Simulation summary

| formula | space group | system | theory | result | experimental value |
|---|---|---|---|---|---|
| Bi₆ThO₁₂ (1-10) surface | P1, triclinic | - | DFT (r2SCAN) | surface energy 0.39 J/m² | - |
| In₅AsP₄ | I-4, tetragonal | - | r²SCAN+rVV10 | shear modulus 33 GPa; Young's modulus 85 GPa | - |
| Cs₂Te₃ | Cmc2₁, orthorhombic | - | DFT (r2SCAN) | net magnetic moment 0.00 μB per atom | - |
| KBaCeSbO₆ | F-43m, cubic | - | hybrid DFT (HSE06) | computed band gap 3.78 eV | - |
| BaZnPF | P4/nmm | - | hybrid DFT (HSE06) | volume 20.5 Å³ per atom | volume = 20.42 Å³/atom (293 K, diffraction) |
| PbPoO3 | Cc | - | DFT (r2SCAN) | bulk modulus 46 GPa | - |
| La₃AsO₃ | C2/m, monoclinic | temperature: 300, mass of: As, mass: 209.0 | Boltzmann equation in PET-MAD, on a structure that the potential relaxed and DFT didn't, with As's mass set to 209 | share of the lattice thermal conductivity that is tunnelling between modes at 300 K by the Boltzmann equation in a learned potential, with one element's mass changed 5.34 %; share of the heat-carrying phonons' scattering that is by four-phonon collisions at 300 K by the Boltzmann equation in a learned potential, with one element's mass changed 7.1 %; free path beyond which half of the heat is carried at 300 K by the Boltzmann equation in a learned potential, with one element's mass changed 26.1 nm; lattice thermal conductivity along a at 300 K by the Boltzmann equation in a learned potential, with one element's mass changed 2.99 W/(m K); lattice thermal conductivity along b at 300 K by the Boltzmann equation in a learned potential, with one element's mass changed 5.90 W/(m K); lattice thermal conductivity along c at 300 K by the Boltzmann equation in a learned potential, with one element's mass changed 2.33 W/(m K) | - |
| Li₃NiIr₅Zn | Cm, monoclinic | - | DFT-PBEsol | density 14.07 g/cm³; energy above competing phases 53 meV/atom; states at Fermi level 0.63 per eV per atom | - |
| HfCu3 | Pmmn | - | DFT (r2SCAN) | mean linear thermal expansion at 300 K in the full quasi-harmonic approximation by r2SCAN 13.1 10⁻⁶/K; share of the positive part of the expansion at 300 K that modes with a negative Grüneisen parameter cancel, by r2SCAN 0.00 %; thermal stress on silicon for each kelvin (from the expansion by r2SCAN) 1.85 MPa/K | - |
| MgTiSb₂O₈ (100) surface | Cmmm, orthorhombic | - | DFT (r2SCAN) | ionization potential 8.05 eV | - |
| Ba₂HfNbO₆ | Fm-3m, cubic | - | DFT-PBEsol | volume 13.9 Å³ per atom | - |
| Sc₃Hf₂TaB₁₂ | P6/mmm, hexagonal | - | DFT (r2SCAN) | density 7.58 g/cm³; energy above competing phases 8 meV/atom; cohesive energy 6.94 eV/atom; states at Fermi level 0.17 per eV per atom | - |
| DySi3O | P21/m | - | r²SCAN+rVV10 | volume 18.8 Å³ per atom | - |
| Mg₅Rh₆Tl | Immm, orthorhombic | - | DFT (r2SCAN) | density 8.57 g/cm³; energy above competing phases 2 meV/atom; cohesive energy 4.02 eV/atom; states at Fermi level 0.44 per eV per atom | - |
| Mg₂Ga₄Al | I4/mmm, tetragonal | - | DFT (r2SCAN) | bulk modulus 64 GPa | - |
| Te₈S | C2, monoclinic | temperature: 600, bands: hse06, carriers: holes, doping: 19 | strained cells' levels (r²SCAN, without spin-orbit coupling) | holes' deformation potential 2.5 eV | - |